Calculated properties

compound; space group; system; measured; functional; remark; result
Nb₂P₃Ta; Cm; -; -; PET-MAD-S 1.6 (machine-learned potential); -; formation energy -1.08 eV atom⁻¹
S₂Se₂SnZr; P3m1; +2% uniaxial strain along [1-100]; -; GW (G0W0@PBE); -; calculated min. direct gap 1.739 eV
zinc oxide; -; -; volume = 11.90 Å³/atom (298 K, diffraction); vdW-DF-C09; -; atomic volume 11.8 Å³ per atom
ordered SrHf₀.₅Ti₀.₅O₃; I4/m; -; -; DFT (PBEsol); doubtful; electron effective mass 0.77 mₑ
Al₂CoPt; P4/mmm; -1% biaxial strain in the (001) plane; -; DFT (PBE); -; "length of lattice vector a 2.972 angstrom; cell parameter along the c axis 5.977 angstrom; theoretical density 9.687 g/cc; average nearest-neighbor distance ⟨dNN⟩ 2.542 angstrom; shortest Co–X distance (X in the first shell) 2.503 angstrom; longest Co bond length in the first coordination shell 2.503 angstrom"
rock-salt zirconium carbide; Fm3̄m; -; shear modulus = 172 GPa (single crystal, 298 K), Young's modulus = 400 GPa (298 K), C11 = 472 GPa (cubic, single crystal, 298 K), Poisson's ratio = 0.2 (single crystal, 298 K), longitudinal speed of sound = 8.24 km/s (298 K); DFT (PBEsol); doubtful; "Hill shear modulus 169.8 GPa; E_VRH 411.0 GPa; C11 498.2 GPa; Poisson's ratio (Voigt–Reuss–Hill average) 0.211; polycrystalline longitudinal sound velocity 8.297 km/s; transverse sound velocity vt of the polycrystalline aggregate 5.024 km/s"
ordered W₀.₅Mo₀.₅N; P3̄m1; -1% biaxial strain in the (11-20) plane; -; DFT (PBEsol); -; calculated band gap 0.00 eV
CuGaSe2; P4/mmm; +3% uniaxial strain along [001], other dimensions held; unstrained CuGaSe2 (chalcopyrite, I-42d): band gap = 1.68 eV (300 K); DFT (PBEsol); -; calculated band gap 0.00 eV
tetragonal zirconia; -; -; ZrO2 (tetragonal, P42/nmc): smallest direct gap = 5.87 eV (film, nanostructure, 5 nm layers in Al2O3 nanolaminate, Al2O3 absorption subtracted, optical transmission and reflection); PBE0@PBE; -; calculated min. direct gap 6.859 eV
AgNa₃S₂; Ibam; +1% biaxial strain in the (001) plane, other dimensions held; -; DFT (PBEsol); without LO-TO splitting; highest optical phonon frequency at Γ 314 cm^-1
ordered Cd₀.₅Zn₀.₅S₀.₇₅Se₀.₂₅; P3m1; -; -; DFT (PBEsol); -; formation energy -0.65 eV atom⁻¹
ordered Ga₀.₇₅Al₀.₂₅As₀.₇₅Sb₀.₂₅; Cm; +0.8% uniaxial strain along [001]; -; DFT (r2SCAN); -; "longest As bond length in the first coordination shell 2.508 angstrom; avg. transverse strain εT -0.176 %"
ordered Hg₀.₂₅Zn₀.₇₅S; Pm; -; -; DFT (r2SCAN); -; min. optical phonon freq. at Γ (imag. as negative) 31.02 cm^-1
CuH₃Sr; Pm3̄m; on the lattice of CuBaH3; -; DFT (PBE); -; electronic density of states near the Fermi level (within about 0.2 eV) 0.060 states/eV per atom
Ga2PSb; R3m; -3% biaxial strain in the (0001) plane; -; DFT-LDA; -; atomic volume 22.6 Å³ per atom
CdZnS2; P3m1; +0.5% biaxial strain in the (0001) plane; -; WC; -; calculated min. direct gap 1.236 eV
ordered GaTe₀.₅Se₀.₅; -; two-dimensional crystal, +3% biaxial strain in its plane; -; DFT (r2SCAN); without LO-TO splitting; highest optical phonon frequency at Γ 287 cm^-1
B₂CaO₆Pt; R3̄; +1% biaxial strain in the (10-10) plane; -; SCAN; doubtful; electron effective mass 2.36 mₑ
AgK₅Se₃; P6̄2m; -; -; DFT (r2SCAN); -; formation energy -1.01 eV atom⁻¹
tungsten trioxide; P4/nmm; -; WO3 (P21/c): band gap = 2.75 eV; GW (G0W0@PBE); -; calculated band gap 1.12 eV
ordered Ba₀.₅Ca₀.₅NbO₃; P4/mmm; +5.4% shear strain between [001] and [110]; -; DFT (PBE); -; electronic density of states near the Fermi level (within about 0.2 eV) 0.243 states/eV per atom
ordered Ta₀.₇₅Nb₀.₂₅Al₂; P3m1; -; -; DFT-LDA; -; electronic density of states near the Fermi level (within about 0.4 eV) 0.557 states/eV per atom
MnZn₃; P4/mmm; -; -; WC; -; net magnetic moment μ 0.00 μB/atom
Al₂CS; R3m; +2% uniaxial strain along [11-20]; -; DFT-LDA; -; min. optical phonon freq. at Γ (imag. as negative) 141.3 cm^-1
cinnabar (HgS); P3221; -2.25% biaxial strain in the (10-10) plane; unstrained HgS (P3221): volume = 23.55 Å³/atom (diffraction); PET-MAD-S 1.6+D3(BJ) (machine-learned potential); -; atomic volume 23.4 Å³ per atom
SnI2; -; sheet; -; PBE+D2; -; ionisation energy 5.77 eV
Al₂Cu₃Ru₃; R3̄m; -; -; DFT (PBEsol); -; "theoretical density 8.963 g/cc; average nearest-neighbor distance ⟨dNN⟩ 2.457 angstrom; length of lattice vector a 4.189 angstrom; cell parameter along the c axis 20.03 angstrom; average nearest-neighbor distance at the 14-coordinate Ru site 2.712 angstrom"
scacchite (MnCl2); R-3m; -; highest zone-centre phonon = 234.5 cm⁻¹ (298 K, A1g mode, Raman); DFT-LDA; "not the ground state; without LO-TO splitting"; highest optical phonon frequency at Γ 264 cm^-1
ordered In₀.₅Ga₀.₅Se₀.₅Te₀.₅; P6̄m2; -; -; DFT-LDA; -; "Hill shear modulus 17.49 GPa; E_VRH 44.44 GPa; C11 75.22 GPa; C12 23.97 GPa; C13 15.08 GPa; C33 44.38 GPa"
C₄Mo₃Nb₃; P4mm; at 5 GPa; -; DFT (PBEsol); -; electronic density of states near the Fermi level (within about 0.2 eV) 0.468 states/eV per atom
In₂LaN₃; P3̄m1; -; -; DFT (r2SCAN); -; "Hill shear modulus 64.72 GPa; E_VRH 170.3 GPa; C11 251.6 GPa; C12 112.4 GPa; C13 94.37 GPa"
HfPt₇Si₈; Pm; -; -; MACE-MPA-0 (machine-learned potential); -; formation energy -0.64 eV atom⁻¹